Calculated properties

compound  space group  case  functional  result  measured
anhydrous calcium sulfate (CaSO₄)  Cmcm, #63  -  r²SCAN  ΔE_f -2.35 eV/atom  formation enthalpy = -342.4 kcal/mol (anhydrite, 298 K)
caesium tin chloride (CsSnCl₃)  Pnma, #62  -  r2SCAN+rVV10  modulus of rigidity 8 GPa; E-modulus 22 GPa  -
Cd₃Mg₃Te₂Se₄  P4̄m2, #115  -  r2SCAN+rVV10  calculated minimum direct band gap 1.67 eV  -
H₂SiCO  P6̄2m, #189  -  r2SCAN+rVV10  B_0 26 GPa  -
Ca2La2CuSb4S12  P1  (10-1) surface  r²SCAN  specific surface energy 0.33 J m⁻²  -
Zn₄Se₃Cl₂  P2₁, #4  -  HSE  calculated minimum direct band gap 2.63 eV  -
zirconium(IV) selenide (ZrSe₂)  Fd3̄m, #227  (100) slab  r²SCAN  ionization potential (IP) 5.84 eV  ZrSe2 (P-3m1): ionisation energy = 6.12 eV (single crystal, (001) face, photoemission)
Ni₃₇PbO₃₈  R3̄, #148  -  r2SCAN+U  modulus of rigidity 102 GPa; E-modulus 263 GPa  -